Task: estimate the r2SCAN result for NaH6PO6 (P212121) (at p = 5 GPa).
Answer: a-axis lattice constant 5.910 Å, b-axis lattice constant 6.898 Å, crystallographic density Dx 2.265 g/cm3, mean NN distance 1.186 Å, d_min(Na–first shell) 2.233 Å and first-shell Na bond distance (max.) 2.322 Å
Experimentally, NaH6PO6 (orthorhombic, P212121) at ambient pressure has a density of 1.915 g/cm³. Experimentally, NaH6PO6 (P212121) has a = 6.606, b = 7.275, c = 11.384 Å (diffraction, on the paper's own axes).